Computed values

MACE-MPA-0 (machine-learned potential) gives a two-dimensional (2D) nanosheet of zirconium diselenide (-1.2% uniaxial strain along a shortest lattice vector) (remark: without LO-TO splitting) a highest zone-center phonon frequency of 238 cm-1.

DFT (PBE) predicts that Lu in P63/mmc (remark: without LO-TO splitting) has a highest zone-center phonon frequency of 122 cm-1.

MACE-MPA-0 (machine-learned potential) predicts that ZrMoN2 in R-3m (remark: without LO-TO splitting) has a highest zone-center phonon frequency of 430 cm-1.

DFT (PBEsol) gives trigonal MgPbSSe in P3m1, #156 (remark: without LO-TO splitting) a highest zone-center phonon frequency of 321 cm-1.

DFT (PBEsol) predicts that MgCdSe2 in P3m1 (remark: without LO-TO splitting) has a highest zone-center phonon frequency of 270 cm-1.

MACE-MPA-0 (machine-learned potential) predicts that hexagonal Nd-Au-Al compound NdAuAl in P6₃/mmc, #194 (remark: without LO-TO splitting) has a highest zone-center phonon frequency of 256 cm-1.

PET-OMAD-S+D3(BJ) (machine-learned potential) gives trigonal Al₄TeSeS₂ in P3m1, #156 (at 6 GPa) (remark: without LO-TO splitting) a highest zone-center phonon frequency of 510 cm-1.

DFT (PBEsol) gives spinel CdGa2O4 in Fd-3m (+1% biaxial strain in the (001) plane, other dimensions held) (remark: without LO-TO splitting) a highest zone-center phonon frequency of 677 cm-1.

DFT (PBE) predicts that WO3 in Pm-3m (remark: without LO-TO splitting) has a highest zone-center phonon frequency of 555 cm-1.

DFT-LDA predicts that rhombohedral potassium niobate in R3m, #160 (at 6 GPa) (remark: without LO-TO splitting) has a highest zone-center phonon frequency of 581 cm-1. As measured, KNbO3 (R3m) at ambient pressure has a highest zone-centre phonon of 600 cm⁻¹ (A1(TO) frequency).

DFT (PBE) gives zinc-blende mercury telluride (-1.6% uniaxial strain along [110]) (remark: without LO-TO splitting) a highest zone-center phonon frequency of 99 cm-1. As measured, HgTe (zinc blende, F-43m) has a highest zone-centre phonon of 116 cm⁻¹ (film, 1.5 K, resonant Raman scattering).

DFT (PBEsol) predicts that cubic Na₂InScF₆ (sodium indium scandium fluoride) in Fm3̄m, #225 (remark: without LO-TO splitting) has a highest zone-center phonon frequency of 513 cm-1.

MACE-MPA-0 (machine-learned potential) gives hexagonal MgSc₂C₂ (magnesium scandium carbide) in P6̄m2, #187 (+1% biaxial strain in the (0001) plane, other dimensions held) (remark: without LO-TO splitting) a highest zone-center phonon frequency of 535 cm-1.

EDIP (force field) gives 2H-SiC in P63mc (+0.75% biaxial strain in the (0001) plane) (remark: without LO-TO splitting) a highest zone-center phonon frequency of 1092 cm-1. Measurements on unstrained SiC (3C (zinc blende), F-43m) find a highest zone-centre phonon of 797.5 cm⁻¹ (292 K, FTIR reflectance).

PET-OMat-S+D3(BJ) (machine-learned potential) predicts that monoclinic Ga₆Se₅S in Cm, #8 (remark: without LO-TO splitting) has a highest zone-center phonon frequency of 315 cm-1.

EAM (force field) predicts that L10 AuAg in P4/mmm, #123 (remark: without LO-TO splitting) has a highest zone-center phonon frequency of 157 cm-1.

SevenNet-0+D3(BJ) (machine-learned potential) predicts that trigonal ordered Zr₀.₅Ti₀.₅S₂ in P3̄m1, #164 (+1% biaxial strain in the (0001) plane) (remark: without LO-TO splitting) has a highest zone-center phonon frequency of 334 cm-1.

rVV10 predicts that BiBr in C2/m (on the lattice of BiI) (remark: without LO-TO splitting) has a highest zone-center phonon frequency of 131 cm-1.

DFT (PBE) predicts that tetragonal Ca₄Sb₂O in I4/mmm, #139 (on the lattice of Ca4As2O) (remark: without LO-TO splitting) has a highest zone-center phonon frequency of 410 cm-1.

PET-OMat-S (machine-learned potential) predicts that zinc-blende BP in F-43m (+3% uniaxial strain along [111], other dimensions held) (remark: without LO-TO splitting) has a highest zone-center phonon frequency of 787 cm-1. In the lab, unstrained BP (zinc blende, F-43m) shows a highest zone-centre phonon of 794 cm⁻¹ (300 K, Raman scattering).

SevenNet-l3i5 (machine-learned potential) gives monoclinic ordered PdGe₀.₂₅Si₀.₇₅ in Pm, #6 (remark: without LO-TO splitting) a highest zone-center phonon frequency of 329 cm-1.

PET-OMAD-S (machine-learned potential) gives hcp palladium (+2% biaxial strain in the (10-10) plane) (remark: without LO-TO splitting) a highest zone-center phonon frequency of 208 cm-1.

DFT (PBEsol) predicts that rhombohedral CdHgSSe in R3m, #160 (remark: without LO-TO splitting) has a highest zone-center phonon frequency of 258 cm-1.

GFN1-xTB (tight binding) gives Si2GeSn in P-4m2 (+2% biaxial strain in the (001) plane, other dimensions held) (remark: without LO-TO splitting) a highest zone-center phonon frequency of 328 cm-1.

DFT (PBE) gives orthorhombic ordered W₀.₅Mo₀.₅ in Cmmm, #65 (-1% biaxial strain in the (100) plane) (remark: without LO-TO splitting) a highest zone-center phonon frequency of 260 cm-1.

MACE-MPA-0 (machine-learned potential) gives monoclinic CsBiO₂ (cesium bismuth oxide) in C2/c, #15 (remark: without LO-TO splitting) a highest zone-center phonon frequency of 515 cm-1.

DFT (PBEsol) predicts that tetragonal Au-Ta compound AuTa in P4/mmm, #123 (on the lattice of AuCu) (remark: without LO-TO splitting) has a highest zone-center phonon frequency of 226 cm-1.

GFN1-xTB (tight binding) gives trigonal ordered In₀.₅Ga₀.₅N in P3m1, #156 (+1.2% uniaxial strain along [0001]) (remark: without LO-TO splitting) a highest zone-center phonon frequency of 458 cm-1.

DFT (PBE) gives orthorhombic BaAg₂ZrTe₄ (barium silver zirconium telluride) in Cmm2, #35 (+2% uniaxial strain along [100]) (remark: without LO-TO splitting) a highest zone-center phonon frequency of 229 cm-1.

PET-MAD-S 1.6 (machine-learned potential) gives rhombohedral Pd₄Ga₃Si (palladium gallium silicide) in R3, #146 (remark: without LO-TO splitting) a highest zone-center phonon frequency of 318 cm-1.

rVV10 predicts that SbNiS3 in C2/m (remark: without LO-TO splitting) has a highest zone-center phonon frequency of 273 cm-1.

DFT-LDA gives hexagonal tantalum diselenide in P6₃/mmc, #194 (remark: without LO-TO splitting) a highest zone-center phonon frequency of 273 cm-1.